Calculated properties

Experimentally, YMnO3 (P63cm) has a = 6.138, c = 11.405 Å (hexagonal, 300 K, powder X-ray diffraction). According to r2SCAN+D3, YMnO$_3$ [P6$_3$cm, hexagonal] has a lattice parameter a of 6.097 Å and a c-axis length of 11.428 Å.
In experiments on Na2SrGeS4 (R3c), a = 23.543, c = 6.946 Å (296 K, diffraction). At the r2SCAN level, Na$_2$SrGeS$_4$ [R3c, rhombohedral] shows a lattice parameter a of 23.646 Å and a c-axis length of 6.942 Å.
In the lab, Pb7Bi4Se13 (C2/m) shows a = 13.991, b = 4.262, c = 23.432 Å (300 K, on the paper's own axes). According to r2SCAN-L, Pb$_7$Bi$_4$Se$_{13}$ [C2/m, monoclinic] has a lattice parameter a of 14.226 Å, a b lattice parameter of 4.267 Å, a c-axis length of 23.943 Å and a β angle of 96.78 deg.
When YbSe (Fm-3m) is measured, a = 5.932 Å (diffraction). According to revPBE+D3, rocksalt YbSe [Fm-3m, cubic] has a lattice parameter a of 5.730 Å.
In the lab, CdIn2Te4 (I-4) shows a = 6.19 Å. At the r2SCAN0 level, defect chalcopyrite CdIn$_2$Te$_4$ shows a lattice parameter a of 6.346 Å and a c-axis length of 12.487 Å.
Experiment gives CsSCN (Pnma) a = 7.978, b = 6.332, c = 8.332 Å (diffraction, on the paper's own axes). According to HSE06, CsSCN [Pnma, orthorhombic] has a lattice parameter a of 8.174 Å, a b lattice parameter of 6.513 Å and a c-axis length of 8.445 Å.
As measured, Sr2CaWO6 (P21/c) has a = 5.77, b = 5.854 Å (powder X-ray diffraction, on the paper's own axes). At the PBE+U level, double perovskite Sr$_2$CaWO$_6$ [P2$_1$/c, monoclinic] shows a lattice parameter a of 5.800 Å, a b lattice parameter of 5.935 Å, a c-axis length of 10.106 Å and a β angle of 125.17 deg.
Measurements on LiAl (Fd-3m) find a = 6.33 Å (NaTl type, measured at 300 K, corrected to 10 K for thermal expansion). At the AM05 level, beta-LiAl shows a lattice parameter a of 6.318 Å.
In the lab, AgAuTe4 (P2/c) shows b = 4.478 Å (X-ray structure refinement, on the paper's own axes). At the r2SCAN-L level, sylvanite (AgAuTe$_4$) shows a lattice parameter a of 9.032 Å, a b lattice parameter of 4.647 Å, a c-axis length of 10.271 Å and a β angle of 123.70 deg.
According to r2SCAN, LaAl [Cmcm] has a lattice parameter a of 9.471 Å, a b lattice parameter of 7.791 Å and a c-axis length of 5.770 Å.
In experiments on Cs3Bi2Br9 (P-3m1), a = 7.969, c = 9.858 Å (trigonal (I), 300 K, powder XRD). At the RPBE level, Cs$_3$Bi$_2$Br$_9$ perovskite shows a lattice parameter a of 8.561 Å and a c-axis length of 10.521 Å.
According to rVV10, La3Ni [Pnma] has a lattice parameter a of 7.234 Å, a b lattice parameter of 10.293 Å and a c-axis length of 6.640 Å.
Experimentally, OsB2 (Pmmn) has a = 4.686, b = 2.873, c = 4.078 Å (orthorhombic OsB2 type, 300 K, Pmmn setting, powder XRD, on the paper's own axes). According to LAK, orthorhombic OsB$_2$ has a lattice parameter a of 2.888 Å, a b lattice parameter of 4.694 Å and a c-axis length of 4.098 Å.
Experimentally, Th2S3 (Pnma) has a = 10.99, b = 3.96, c = 10.85 Å (diffraction, on the paper's own axes). At the LDA level, Th$_2$S$_3$ [Pnma, orthorhombic] shows a lattice parameter a of 10.736 Å, a b lattice parameter of 3.885 Å and a c-axis length of 10.564 Å.
As measured, ZrCl2 (R3m) has a = 3.382, c = 19.38 Å (diffraction). At the r2SCAN+rVV10 level, 3R-ZrCl$_2$ shows a lattice parameter a of 3.389 Å and a c-axis length of 19.378 Å.
As measured, Nb3Al (Pm-3n) has a = 5.182 Å (polycrystal, X-ray diffraction). At the BLYP level, A15 Nb$_3$Al [Pm-3n, cubic] shows a lattice parameter a of 5.259 Å.
Experimentally, RhGe (Pnma) has a = 5.7, b = 3.25, c = 6.48 Å (diffraction, on the paper's own axes). According to r2SCAN+D3, RhGe [Pnma, orthorhombic] has a lattice parameter a of 5.647 Å, a b lattice parameter of 3.275 Å and a c-axis length of 6.423 Å.
According to revPBE+D3, KZn4(BO3)3 [P2/c] has a lattice parameter a of 6.896 Å, a b lattice parameter of 5.025 Å, a c-axis length of 12.542 Å and a β angle of 92.22 deg.
In experiments on Fe2GeO4 (Fd-3m), a = 8.411 Å (spinel). At the PBE+U level, spinel Fe$_2$GeO$_4$ shows a lattice parameter a of 8.544 Å.
Experimentally, RhSb3 (Im-3) has a = 9.232 Å (skutterudite, 298 K). At the r2SCANh level, RhSb3 [Im-3] shows a lattice parameter a of 9.272 Å.
Experiment gives ThS2 (Pnma) a = 7.263, b = 4.267, c = 8.617 Å (diffraction, on the paper's own axes). According to r2SCAN+D4, PbCl2-type ThS$_2$ has a lattice parameter a of 7.265 Å, a b lattice parameter of 4.291 Å and a c-axis length of 8.622 Å.
As measured, CePt2 (Fd-3m) has a = 7.73 Å (MgCu2 type (C15), X-ray diffraction). According to HSE06+D3, C15 CePt$_2$ has a lattice parameter a of 7.638 Å.
As measured, HgCr2Se4 (Fd-3m) has a = 10.753 Å (cubic). According to RPBE, HgCr$_2$Se$_4$ [Fd-3m, cubic] has a lattice parameter a of 11.025 Å.
Experimentally, CsGdHgSe3 (Cmcm) has a = 4.238, b = 15.73, c = 11.011 Å (153 K, diffraction, on the paper's own axes). According to r2SCAN, CsGdHgSe$_3$ [Cmcm, orthorhombic] has a lattice parameter a of 4.308 Å, a b lattice parameter of 16.127 Å and a c-axis length of 11.182 Å.
When Ce15B8N25 (R-3c) is measured, a = 14.5, c = 21.155 Å (diffraction). According to B3LYP, Ce$_{15}$B$_8$N$_{25}$ [R-3c, rhombohedral] has a lattice parameter a of 14.533 Å and a c-axis length of 21.026 Å.
According to r2SCAN, CuHg(SeO3)2 [P21/c] has a lattice parameter a of 7.568 Å, a b lattice parameter of 10.494 Å, a c-axis length of 7.494 Å and a β angle of 94.72 deg.
Measurements on LaTe3 (Cmcm) find a = 4.404, c = 4.421 Å (single crystal, synchrotron X-ray diffraction, on the paper's own axes). At the PBE0 level, LaTe3 [Cmcm] shows a lattice parameter a of 4.429 Å, a b lattice parameter of 27.316 Å and a c-axis length of 4.394 Å.
In experiments on BeBr2 (Ibam), a = 5.569, b = 10.405, c = 5.543 Å (diffraction, on the paper's own axes). According to PBEsol, BeBr$_2$ [Ibam, orthorhombic] has a lattice parameter a of 5.865 Å, a b lattice parameter of 10.820 Å and a c-axis length of 5.518 Å.
Experiment gives SrBi2O6 (P-31m) a = 5.541, c = 5.34 Å (diffraction). According to PBEsol, SrBi2O6 [P-31m] has a lattice parameter a of 5.576 Å and a c-axis length of 5.347 Å.
As measured, TbVO4 (I41/amd) has a = 7.177, c = 6.326 Å (powder). According to vdW-DF3-opt2, TbVO$_4$ [I4$_1$/amd, tetragonal] has a lattice parameter a of 7.160 Å and a c-axis length of 6.295 Å.
Experimentally, BaI2 (Pnma) has a = 8.922, b = 5.304, c = 10.695 Å (diffraction, on the paper's own axes). At the r2SCAN+D4 level, orthorhombic BaI$_2$ [Pnma, orthorhombic] shows a lattice parameter a of 8.928 Å, a b lattice parameter of 5.318 Å and a c-axis length of 10.730 Å.
When CaZn2 (Imma) is measured, a = 4.591, b = 7.337, c = 7.667 Å (on the paper's own axes). At the vdW-DF-cx level, CaZn$_2$ [Imma, orthorhombic] shows a lattice parameter a of 4.502 Å, a b lattice parameter of 7.235 Å and a c-axis length of 7.426 Å.